Calculated properties

According to PBE+U, K₂VS₂O₇ [P2₁2₁2] has an a of 8.179 Å, a b lattice parameter of 8.976 Å and a c-axis length of 5.398 Å.
At the PET-MAD-S 1.6+D3(BJ) (machine-learned potential) level, h-BN-type MgO shows an E − E_rocksalt of 82.52 meV atom⁻¹.
At the HSE06@PBE level, Ga₂GeSiO₇ [Cm] shows a calculated Eg of 4.23 eV.
At the MACE-MPA-0 (machine-learned potential) level, PbTa₄C₄Sn [P3m1] shows an elastic modulus C44 of 18.32 GPa, a Hill-averaged Poisson ratio of 0.410, a polycrystalline P-wave velocity of 3.716 km s⁻¹, a polycrystalline shear wave velocity of 1.452 km s⁻¹ and a θD from elastic constants of 191.7 K.
According to HSE06@PBE, MgZnO₂ [Pmn2₁] has a calculated Eg of 3.41 eV. In experiments on MgZnO2 (alloy, P63mc), the band gap is 4.5 eV (film).
At the PET-OMat-S (machine-learned potential) level, KSbN₂O₈ [R3̄] ((0001) biaxial strain, ε∥ = +3%, ε⊥ = 0) shows an energy relative to the unstrained structure of 9.229 meV atom⁻¹ and an avg. in-plane stress (+ = tension) of 3.714 GPa.
At the SevenNet-0 (machine-learned potential) level, LaCu₂InO₄ [C2/m] shows a volume of 16.3 Å^3/atom.
According to r2SCAN, MgZnH3F [Amm2] has a directional harmonic mean hole mass ⟨1/mh*⟩⁻¹ of 0.655 m0.
According to MACE-MPA-0 (machine-learned potential), CoNiTi₂O₆ [R3] has a G_VRH of 72.34 GPa, a VRH Young's modulus of 191.3 GPa, an elastic modulus C11 of 305.4 GPa, an elastic modulus C12 of 152.0 GPa, an elastic modulus C13 of 112.9 GPa and an elastic modulus C33 of 260.4 GPa.
According to PET-OMat-S (machine-learned potential), AuLi [P6₃/mmc] (lattice parameters set to AuSn values) has a lowest q = 0 optical phonon frequency ν_opt (minus sign if imaginary) of 67.77 cm-1.
At the PW91 level, KLaSn₂S₆ [P4/mmm] shows a volume of 26.3 Å^3/atom.
At the PET-OMAD-S (machine-learned potential) level, Ti₂NbVSi₄ [Pmmm] shows a bulk modulus K of 151 GPa.
At the r2SCAN level, Sn₃SiGe₄ [R3] (+2% isotropic strain within the (0001) plane) shows an a of 10.49 Å, a c-axis length of 6.356 Å, a mass per unit volume of 5.545 g/cm³, a nearest-neighbor distance averaged over all atoms of 2.553 Å, a shortest Si nearest-neighbour distance of 2.383 Å and a distance from Si to its farthest first-shell neighbor of 2.601 Å.
According to PBEsol, TiGe [F4̄3m] has a volume of 23.9 Å^3/atom.
According to HSE06, GeTi₃O₈ [P312] (uniaxial strain ∥ [0001]: -1.5%) has a calculated Eg of 5.19 eV.
At the PBE0 level, SnTiO₃ [Amm2] (lattice parameters set to GeTiO₃ values) shows a calculated Eg of 2.78 eV. Measurements on unstrained SnTiO3 (R-3) find a band gap of 1.82 eV (powder, diffuse reflectance).